Computed values

Mo2Ru7Co3 (space group Pm), +2.25% shear strain between [100] and [010]; r²SCAN; mean distance to the nearest neighbour: 2.583 Å; shortest distance from Mo to its first shell of neighbours: 2.584 Å; longest distance from Mo to its first shell of neighbours: 2.711 Å
GaHg₂NaS₄ (space group #121), using the AgHg₂GaS₄ cell parameters; PBEsol; shear modulus (Hill average): 8.79 GPa; Young's modulus (Hill average): 25.23 GPa; elastic constant C11: 72.25 GPa; elastic constant C12: 66.08 GPa; elastic constant C13: 59.49 GPa
Cs2ScRuO6 (space group Fm-3m); MS0; volume: 14.1 Å³ per atom
Ti3Cu (space group Pm-3m), -1% biaxial strain in the (110) plane; WC; density of states within about 0.2 eV of the Fermi level: 1.624 states/eV per atom; mean Fermi velocity: 1.679 10⁵ m/s
SnNi₂La₂SiC₂ (space group #99); r²SCAN; bulk modulus: 114 GPa
MnYC₂ (space group #63), UUDD spin arrangement; PBEsol; density of states within about 0.4 eV of the Fermi level: 0.547 states/eV per atom; largest spin moment on one atom: 1.165 μB; energy relative to the parallel start: 51.93 meV per Mn atom
Sr2Ti2Sb2OF2 (space group I4/mmm), +0.75% biaxial strain in the (001) plane; r²SCAN; strain normal to the (001) plane: -0.822 %
Pb2ZnWO6 (space group I4/m), at 12 GPa; HSE06; change in volume: -6.536 %
Al₂Co₃Ti₃ (space group #155); PBEsol; volume: 13.2 Å³ per atom
Co₅Pt₂Fe₃ (space group #123); r²SCAN; magnetic moment: 1.87 μB per atom
dilithium peroxide (LiO) (space group #225); MS2; volume: 8.3 Å³ per atom; vs measured: LiO (P63/mmc): volume = 8.37 Å³/atom (diffraction)
InAuPd (space group #107), -2.25% [001] uniaxial strain; r2SCAN-L; density of states within about 0.2 eV of the Fermi level: 0.369 states/eV per atom; mean Fermi velocity: 10.25 10⁵ m/s; energy relative to the unstrained cell: 2.036 meV/atom; uniaxial stress, positive in tension: -1.165 GPa